crystal & space group & case & theory & result & lab value \\
\hline
Cs2ZrCl6 & No. 164 & under uniaxial strain of +1% in the [1-100] direction & MS1 & computed energy gap 4.2 eV & Cs2ZrCl6 (Fm-3m): optical gap = 4.77 eV (nanostructure, UV-visible absorption onset) \\
CaFe2I6 & C2/m & on the lattice of PbFe2I6 & HSE06 & total magnetic moment per atom 0.9 Bohr magnetons per atom & - \\